Computed values

A two-dimensional crystal of ordered HfS0.5Se1.5 (Pm) (layer count 2) was studied in DFT-LDA, where its hole effective mass m_h* harmonically averaged over directions equals 0.183 mₑ.

Al2NP (11-20) (P3m1) (film 8.6 angstroms in thickness) was studied in rSCAN, where its E_vac − E_VBM equals 5.28 eV.

TiCrO4 (100) (Pmn21) (film 5.8 angstroms in thickness) was studied in WC, where its magnetic moment per atom equals 0.33 μB per atom.

TaAl (010) (Cmmm) (film 6.3 angstroms in thickness) was studied in DFT-LDA (remark: doubtful: it includes the strain energy of another functional's geometry), where its surface energy σ equals 2.33 J/m².

Within GGA-PBE, ScGa3O6 (R3) (remark: doubtful) is found to have a hole effective mass m_h* harmonically averaged over directions of 1.950 mₑ.

Within GGA-PBEsol, CoAg (R-3m) is found to have a magnetic moment per atom of 0.85 μB per atom.

ordered AgAl0.5In0.5 (Pmm2) was studied in GGA-PBE, where its mean density of states in a window of roughly ±0.4 eV centred on E_F equals 0.294 states/eV per atom.

Within GGA-PBE, NaHFCl (11-20) (R3m) (film 10.2 angstroms in thickness) is found to have an E_vac − E_CBM of 2.14 eV.

NiFe (P4/mmm) was studied in DFT-LDA, where its mean density of states in a window of roughly ±0.2 eV centred on E_F equals 1.274 states/eV per atom, its spin polarization P close to the Fermi level equals -42.92 % and its largest single-site spin moment (m_max) equals 2.384 μB. In experiments on Fe0.5Ni0.5 (alloy, Fm-3m), the ordered moment is 2.6 μB (for Fe, neutron diffraction and magnetometry).

The (11-20) surface of SrZn2N2 (P-3m1) (5.4 Å film) was studied in DFT-LDA (remark: doubtful: the gap is so narrow that the bands may be crossed or inverted), where its theoretical electronic band gap equals 0.03 eV. In experiments on bulk SrZn2N2 (P-3m1), the band gap is 1.6 eV (powder).

BaCuTeF (P4/nmm) was studied in DFT-LDA, where its ΔH_f equals -2.02 eV atom⁻¹.

Within GGA-PBE, ordered Ga0.5Al0.5N (110) (P4/mmm) (film 4.1 angstroms in thickness) is found to have an E_vac − E_VBM of 4.38 eV.

Within DFT-LDA, ordered Si1.5Ge0.5C (I-4m2) (remark: doubtful: it includes the strain energy of another functional's geometry) is found to have a ΔH_f of 0.18 eV atom⁻¹.

Within WC, CoPd2Ni3 (010) (Amm2) (film 5.6 angstroms in thickness) is found to have a magnetic moment per atom of 0.80 μB per atom.

Within GGA-PBEsol, SrCu2Sb2 (100) (P4/nmm) (film 9.0 angstroms in thickness) is found to have an electron work function of 4.06 eV.

Within revPBE, ordered Zr0.5Ti0.5Si2 (010) (Amm2) (film 5.4 angstroms in thickness) is found to have an electron work function of 4.25 eV.

manganese tungsten oxide (001) (P2/c) (film 5.0 angstroms in thickness) was studied in PBE+U, where its magnetic moment per atom equals 0.83 μB per atom.

Within GGA-PBE, ordered Cd0.5Zn0.5Te (11-20) (P3m1) (film 6.8 angstroms in thickness) is found to have an E_vac − E_VBM of 5.48 eV.

A neutral Si vacancy (site 2 of 2) in GeSi5N8 (I-4) (28-atom cell) was studied in GGA-PBEsol, where its total spin magnetic moment of the cell equals 4 μB and its largest single-site spin moment (m_max) equals 0.426 μB.

Oxygen substituting for fluorine in ScHF2 (P4/mmm) (O doping level: 25%) was studied in GGA-PBEsol, where its theoretical largest E_g near the Fermi energy equals 3.700 eV and its theoretical occupied-unoccupied gap equals 0.000 eV.

ordered HgS0.5Se0.5 (11-20) (P3m1) (film 8.5 angstroms in thickness) was studied in HSEsol, where its E_vac − E_VBM equals 6.14 eV.

Within GGA-PBEsol, ordered Ga0.4Al0.6Sb (100) (C2) (film 4.9 angstroms in thickness) is found to have a surface energy σ of 0.87 J/m².

A two-dimensional crystal of Pt6TeSe10S was studied in r2SCAN meta-GGA (remark: doubtful), where its E_vac − E_VBM equals 5.80 eV.

Within GGA-PBEsol, HfZrRu2Sb2 (11-20) (R3m) (film 6.6 angstroms in thickness) (remark: doubtful: the cell's symmetry or starting geometry may have kept it from a lower structure) is found to have a surface energy σ of 1.63 J/m².

Within DFT-LDA, carborundum (11-20) (R3m) (film 4.6 angstroms in thickness) is found to have an electron work function of 5.27 eV. Experiment gives SiC (phase not stated) a work function of 3.5 eV (effective Richardson value, thermionic emission).

A two-dimensional crystal of ordered In0.25Ga0.75S was studied in MACE-MPA-0+D3(BJ) (machine-learned potential) (remark: doubtful: the cell and its end members may not have kept one structure), where its ΔE_mix vs. isostructural 2D InS and 2D GaS equals 17.84 meV per atom.

The (001) facet of baddeleyite (zirconium(IV) oxide) (film 10.6 angstroms in thickness) was studied in PBE0@PBE, where its E_vac − E_CBM equals 2.17 eV. Measurements on ZrO2 (phase not stated) find an electron affinity of 2.07 eV.

Within GGA-PBEsol, MnNi4 (I4/mmm) (remark: doubtful) is found to have a ΔH_f of 0.02 eV atom⁻¹.

Within PET-OMAD-S (machine-learned potential), neutral interstitial hydrogen in Ga5N2P2As (R3m) (supercell size: 40 atoms, reference: pure elements) is found to have a defect formation enthalpy ΔH_f of -0.15 eV.

ZnGeCSe (I212121) was studied in r2SCAN+D3(BJ), where its theoretical largest E_g near the Fermi energy equals 0.323 eV and its theoretical occupied-unoccupied gap equals 0.323 eV.

Zr4Co4Bi3Sb (P-43m) was studied in GGA-PBEsol, where its average electron effective mass equals 1.64 mₑ.

NiAs-type nickel monoantimonide (10-10) (film 10.2 angstroms in thickness) was studied in GGA-PBEsol, where its theoretical electronic band gap equals 0.00 eV.